InGaAlSb3 [Imm2], neutral point defect Sb_{i}, 30 atoms/cell; PBEsol (remark: doubtful); total magnetization of the cell: 0.163 μB; highest spin magnetic moment among all atomic sites: 0.016 μB
GeHfO4 [P6_3mc], (10-10) facet, 5.2 Å thin film; r2SCAN; EA: 4.30 eV
LaPdGa6 [P4/mmm], neutral Pd-on-Ga antisite (next to 3 Ga and 2 Pd), 32-atom cell, from the pure elements; SevenNet-l3i5 (machine-learned potential); formation energy E_f: -0.58 eV
ferroelectric NaNO2, (010) facet, 8.1 Å thin film; MS2; EA: 4.28 eV
ordered WS0.5Se1.5 [P3m1], neutral point defect Vac_{Se} (site 1 of 3), 24 atoms/cell; LDA; calculated widest gap in the density of states around EF: 0.526 eV; calculated highest occupied to lowest unoccupied eigenvalue gap: 0.526 eV
MgMn6Sn6 [P6/mmm]; r2SCAN; a-axis length: 5.622 Å; unit-cell edge length c: 9.155 Å; density ρ: 7.065 g/cc; mean nearest-neighbor separation: 2.829 Å; mean separation ⟨d⟩ between tin and its 6 closest neighbors: 2.835 Å; vs experimental value: a = 5.517, c = 9.032 Å (powder, X-ray diffraction)
BiFe2AlO6 [R3]; PBE; highest spin magnetic moment among all atomic sites: 3.720 μB
InBP2 [R3m], point defect Ge_{P} (4-fold site), 1 out of 14; PBE; mean density of states in a window of roughly ±0.4 eV centred on EF: 0.202 states/eV per atom
ordered W0.5Mo0.5Se0.5Te1.5 [Imm2]; PET-OMat-S (machine-learned potential) (remark: doubtful: it includes the strain energy of another functional's geometry); formation enthalpy: -0.26 eV/atom
TiNbCN [P-1], neutral point defect Vac_{N} (next to 2 Nb and 4 Ti), 32 atoms per supercell, pure elements as reference; PET-OMAD-S (machine-learned potential); formation energy E_f: 2.44 eV
In5GaSe6 [Cm]; PET-OMAD-S+D3(BJ) (machine-learned potential); formation enthalpy: -0.44 eV/atom
BaSr2Nb3O9 [P-3m1]; MACE-MPA-0 (machine-learned potential); mean atomic volume: 13.8 Å3/atom
WRu3O8 [P2/m], neutral point defect Vac_{O} (site 2 of 4), 24 atoms/cell; PBE; mean density of states in a window of roughly ±0.4 eV centred on EF: 0.669 states/eV per atom
NaBaP [P-62m], (10-10) facet, 20.4 Å thin film; PBEsol; VBM depth below vacuum: 2.37 eV
In2PAs [R3m], (11-20) surface, 8.6 Å film; PET-OMAD-S (machine-learned potential); E_surf: 0.59 J/m^2
Sc2PdPtSb2 [P-4m2]; MACE-MPA-0 (machine-learned potential); bulk modulus B0: 104 GPa